DFT results

- NiNb2O6 (Pbcn, #60): optB88-vdW cell parameter a 14.039 Å, b lattice parameter 5.714 Å, cell length c 5.047 Å; vs measured: a = 14.022, b = 5.675, c = 5.015 Å (diffraction, on the paper's own axes)
- Tl2Hg3Te4 (C2/c): r2SCAN-L formation energy from the elements -0.24 eV per atom
- Sn4As3 (R-3m, #166): RPBE cell parameter a 4.188 Å, cell length c 37.346 Å; vs measured: a = 4.09, c = 36.06 Å (laitakarite type)
- V2GeC MAX phase: optB86b-vdW net magnetic moment μ 0.00 μ_B/atom
- B2 YRh (Pm-3m, #221): revTPSS volume 19.6 Å^3/atom; vs measured: volume 19.77 Å³/atom (diffraction)
- tetragonal BaWO4, r2SCAN-optimized structure: QSGW computed electronic band gap 8.56 eV
- ulexite (NaCaB5O6(OH)6·5H2O): DFT-r2SCAN cohesive energy 4.72 eV per atom
- NaCl-type KBr, r2SCAN+rVV10 optimized structure: DFT-r2SCAN high-frequency dielectric constant 2.48; vs measured: electronic permittivity 2.33 (rock-salt, square of optical refractive index)
- scheelite-type PbWO4 (I41/a): r2SCANh cell parameter a 5.476 Å, cell length c 12.008 Å; vs measured: a = 5.445, c = 12.05 Å (scheelite)
- 1T-CrTe2: PBE0 Cr spin moment 3.26 μ_B
- TaMn2 (P63/mmc): vdW-DF2 cell parameter a 4.894 Å, cell length c 8.072 Å; vs measured: a = 4.86, c = 7.94 Å (MgZn2 type (C14))
- FeBr2 (P-3m1, #164): RPBE (remark: it relaxed far from the starting structure) net magnetic moment μ 1.33 μ_B/atom; vs measured: saturation moment per atom 1.416 μB (in a saturating field, 4.2 K, magnetization above the metamagnetic transition at 3.15 T)
- ordoñezite (ZnSb2O6): r2SCAN+rVV10, corrected for spin-orbit coupling computed electronic band gap 1.67 eV; vs measured: band gap 3.35 eV (powder, UV-vis diffuse reflectance)
- hexagonal ReB2: r2SCANh Debye temperature (ΘD) 764 K; vs measured: Debye temperature 738 K (polycrystal, 300 K, from elastic constants, resonant ultrasound spectroscopy)
- helvine (Be3Mn4Si3O12S): r2SCANh Mn spin moment 4.09 μ_B
- cubic CrN: vdW-DF2 volume 9.4 Å^3/atom; vs measured: volume 8.92 Å³/atom (diffraction)
- 1T-ZrSe2 (P-3m1): r2SCAN+rVV10 cohesive energy 5.36 eV per atom; vs measured: cohesive energy 5.09 eV per atom (heats of formation)
- monoclinic CrCl3: DFT-PBE cell length c 6.986 Å, ∠(a, c) 105.08 degrees; vs measured: a = 5.959, b = 10.321, c = 6.114 Å (monoclinic layered, 298 K, single crystal diffraction, on the paper's own axes)
- fluorite CaF2: r2SCAN0 computed electronic band gap 10.67 eV; vs measured: band gap 12.0 eV (fluorite)
- InVO4 (Cmcm, #63): vdW-DF3-opt2 elastic stiffness c33 141 GPa, elastic stiffness c44 44.2 GPa, elastic stiffness c66 33.7 GPa
- Na2CdGe2S6 (Cc, #9): OFR2 volume 23.6 Å^3/atom; vs measured: volume 23.99 Å³/atom (296 K, diffraction)
- KAsSe2 (Cc, #9): revPBE cell parameter a 8.115 Å, b lattice parameter 11.905 Å, cell length c 13.079 Å, ∠(a, c) 106.50 degrees
- hexagonal CuSe: DFT (LDA) cell parameter a 3.909 Å, cell length c 16.976 Å; vs measured: a = 3.94, c = 17.26 Å (hexagonal)
- 1T-PtS2, r2SCAN+rVV10 optimized structure: CAM-B3LYP computed electronic band gap 3.68 eV; vs measured: band gap 0.95 eV (layer-type structure)
- C15 HoRh2: MS2 volume 17.1 Å^3/atom; vs measured: volume 17.06 Å³/atom (diffraction)
- USi2 (I41/amd): r2SCAN+D3 formation energy from the elements -0.42 eV per atom; vs measured: formation enthalpy -131 kJ/mol (direct-reaction calorimetry)
- face-centered cubic Ir: HSE06+D3 cell parameter a 3.787 Å; vs measured: a = 3.84 Å (fcc, 298 K)
- euclase (BeAlSiO4(OH)): HSEsol computed electronic band gap 7.53 eV
- β-HfB2O5: r2SCAN+rVV10, corrected for spin-orbit coupling formation energy from the elements -3.10 eV per atom
- wurtzite AlN (P6_3mc, #186): DFT-HSE06 computed electronic band gap 5.62 eV; vs measured: band gap 6.2 eV (2H, 300 K)
- perovskite KNiF3 (Pm-3m, #221): PBE+D3 computed electronic band gap 1.55 eV; vs measured: band gap 6.2 eV (cubic perovskite, approximate value)
- cubic SiB6: vdW-DF-cx (remark: from a calculation that gave no moduli) elastic stiffness c11 403 GPa, elastic stiffness c12 24.4 GPa, elastic stiffness c13 24.4 GPa, elastic stiffness c33 403 GPa, elastic stiffness c44 -11.0 GPa, elastic stiffness c66 -11.0 GPa